Calculated properties

When AuCrO2 (space group R-3m) (on the lattice of AgCrO2) is calculated with SevenNet-l3i5 (machine-learned potential) (remark: without LO-TO splitting), the highest phonon wavenumber at q = 0 (without LO–TO splitting) is 541 cm-1. We ran DFT-r2SCAN on Ti4CN3 (space group Pm-3m) and found that its volume per atom is 9.6 Å3/atom. We ran DFT-PBE on 4H-silicon carbide (space group P6_3mc) (started as P63mc) (remark: doubtful: it includes the strain energy of another functional's geometry) and found that its ΔEf is -0.27 eV/atom. In the lab, SiC (P63mc) shows a formation enthalpy of -66.6 kJ/mol (4H). When MoZrCrN3 (molybdenum zirconium chromium nitride) (space group P3m1) (on the lattice of HfZrCrN3) is calculated with AM05, the magnetic moment is 0.00 Bohr magnetons per atom. When In6TeSe2S3 (space group Cm) (-3.6% uniaxial strain along [100], other dimensions held) is calculated with DFT (LDA), the orientationally averaged effective hole mass (harmonic average) is 0.133 m_e. We ran GFN1-xTB (tight binding) on AlB7N8 (space group Imm2) (remark: doubtful: it relaxed to a cell whose proportions differ from the given one's by over 8%) and found that its theoretical direct gap Eg,dir is 0.904 eV. When a sheet of SbInSe2Te is calculated with DFT-HSE06, the theoretical direct gap Eg,dir is 0.633 eV. When Li2HCl (space group R-3m) (+2% uniaxial strain along [1-100]) is calculated with DFT-PBEsol, the lowest q = 0 optical phonon frequency ν_opt (minus sign if imaginary) is 200.9 cm-1 and the mean electronic dielectric constant ε∞ is 3.494. When In3Li5O4 (indium lithium oxide) (space group Pm) is calculated with DFT-PBE, the CBM effective mass is 0.68 m_e. When Zn2HfPbO6 (zinc hafnium lead oxide) (space group R3) is calculated with DFT-PBE, the CBM effective mass is 0.27 m_e. We ran PET-OMat-S (machine-learned potential) on Re2Sn2S7Se (space group P3m1) (remark: doubtful: it includes the strain energy of another functional's geometry) and found that its ΔEf is -0.10 eV/atom. We ran PBE+D3(BJ) on LaGaSe3 (lanthanum gallium selenide) (space group R3c) (remark: doubtful: it includes the strain energy of another functional's geometry) and found that its ΔEf is -1.10 eV/atom. We ran MACE-MPA-0 (machine-learned potential) on In5AlAs6 (indium aluminum arsenide) (space group Cm) and found that its lowest q = 0 optical phonon frequency ν_opt (minus sign if imaginary) is 44.24 cm-1. When a 2D slab of Al2TeSe (-1% biaxial strain in its plane) is calculated with DFT (LDA), the ionization potential (IP) is 5.61 eV. We ran DFT-PBEsol on ScInAlN3 (space group Cm) (-1.2% biaxial strain in the (001) plane) and found that its volume per atom is 13.1 Å3/atom. We ran DFT-PBEsol on SnGe2CO8 (space group Cmm2) and found that its ΔEf is -1.22 eV/atom. When intermetallic TiMo (space group R-3m) (at 3 GPa) is calculated with AM05, the electronic density of states near the Fermi level (within about 0.2 eV) is 1.236 states/eV per atom and the average Fermi velocity is 4.337 10⁵ m/s. When magnesium germanium nitride (MgGeN2) (space group P3m1) (+3% uniaxial strain along [0001], other dimensions held) is calculated with HSE06@PBE, the theoretical direct gap Eg,dir is 1.394 eV. Experimentally, MgGeN2 (Pna21) has a band gap of 4.28 eV (film, optical transmittance). When Ba2ZrTiO6 (barium zirconium titanium oxide) (space group P4/mmm) (-0.75% biaxial strain in the (001) plane) is calculated with DFT-PBE, the lattice strain perpendicular to the (001) planes is 0.481 %. We ran DFT-PBE on CuPt-ordered GaInAs2 (space group R3m) and found that its volume per atom is 26.7 Å3/atom. When hexagonal zinc sulfide (+2.25% uniaxial strain along [0001]) is calculated with DFT-r2SCAN, the lowest q = 0 optical phonon frequency ν_opt (minus sign if imaginary) is 73.71 cm-1. When RuCoNi (space group P21/m) (+1.5% biaxial strain in the (100) plane, other dimensions held) is calculated with vdW-DF2, the magnetic moment is 0.57 Bohr magnetons per atom. When WMo3Te8 (space group Pmm2) (+0.8% biaxial strain in the (010) plane) is calculated with rev-vdW-DF2, the longest Te bond length in the first coordination shell is 2.741 Å and the lattice strain perpendicular to the (010) planes is -0.415 %. When Be4La2YScO10 (space group P1) (-1% uniaxial strain along [001]) is calculated with PET-OMat-S (machine-learned potential), the E_strained − E_unstrained is 0.454 meV atom⁻¹ and the σ_uniaxial (tensile > 0) is -1.229 GPa.